Computed values

LuScSb [I4/mmm, #139]; DFT (PBEsol); elastic constant C33: 157.5 GPa; elastic constant C44: 37.66 GPa; ν_VRH: 0.272; isotropic aggregate VP: 4.075 km s⁻¹; transverse sound velocity vt of the polycrystalline aggregate: 2.282 km s⁻¹; Debye temperature ΘD from the average sound velocity: 263.0 K
Hf5Fe4Cu [P4/mmm, #123]; LDA (VWN); DOS near EF (about ±0.2 eV): 0.512 states/eV per atom
Y2TaNbO8 [Pnc2], at 12 GPa; PBE0@PBE; calculated smallest direct gap: 5.850 eV
Zn2SSe [P3m1, #156]; r2SCAN meta-GGA; average volume per atom: 21.1 Å^3/atom
zirconium dialuminide [P6_222, #180]; HSE06 hybrid DFT (remark: doubtful: the cell is unstable against strain in DFT); elastic constant C11: 83.35 GPa; elastic constant C12: 117.7 GPa; elastic constant C13: 44.57 GPa; elastic constant C33: 235.7 GPa; elastic constant C44: -108.2 GPa
CsRb2ReO4 [P-42_1m, #113]; DFT (PBEsol) (remark: doubtful); CBM effective mass: 2.30 m₀
C17H22O5S [P1, #1], pressurized to 6 GPa; PET-OMat-S+D3(BJ) (machine-learned potential); average volume per atom: 7.2 Å^3/atom; vs experiment: C17H22O5S (P1) at ambient pressure: volume 9.11 Å³/atom (100 K, diffraction)
CaRhCoP2 [I-4m2, #119], pressurized to 16 GPa; PBEsol+DMFT; largest screened d-shell local moment in the paramagnetic phase: 0.301 μ_B; largest instantaneous d-shell moment m_inst: 1.373 μ_B; quasiparticle mass enhancement: 1.338
TiP2O6F2 [P-3, #147]; rev-vdW-DF2 (remark: doubtful); CBM effective mass: 2.32 m₀
Zr3TiTe8 [C2/m]; r2SCAN+rVV10 (remark: doubtful: it includes the strain energy of another functional's geometry); enthalpy of formation: -0.99 eV per atom
Y2AsSb [P3m1, #156]; MACE-MPA-0 (machine-learned potential) (remark: without LO-TO splitting); highest-frequency Γ mode without LO–TO splitting: 201 cm^-1
GeSnS2Te2 [P-3m1]; r2SCAN+rVV10; average volume per atom: 24.9 Å^3/atom
Cu2TiTe3 [P2_1/m, #11]; HSE12s; calculated smallest direct gap: 0.483 eV
Cs2LiCrF6 [P-3m1]; MS-B86bl; highest spin magnetic moment among all atomic sites: 2.856 μ_B
YAl3B4O12 [R32, #155], pressurized to 16 GPa; HSE06 hybrid DFT; average volume per atom: 8.4 Å^3/atom; vs experiment: YAl3B4O12 (R32) at ambient pressure: volume 9.03 Å³/atom (diffraction)
Ta4IrCd3 [Pmmm, #47]; DFT (PBEsol); DOS near EF (about ±0.2 eV): 0.583 states/eV per atom; shear modulus (VRH average): 63.57 GPa; modulus of elasticity (Hill average): 170.5 GPa; ν_VRH: 0.341; isotropic aggregate VP: 4.196 km s⁻¹; transverse sound velocity vt of the polycrystalline aggregate: 2.061 km s⁻¹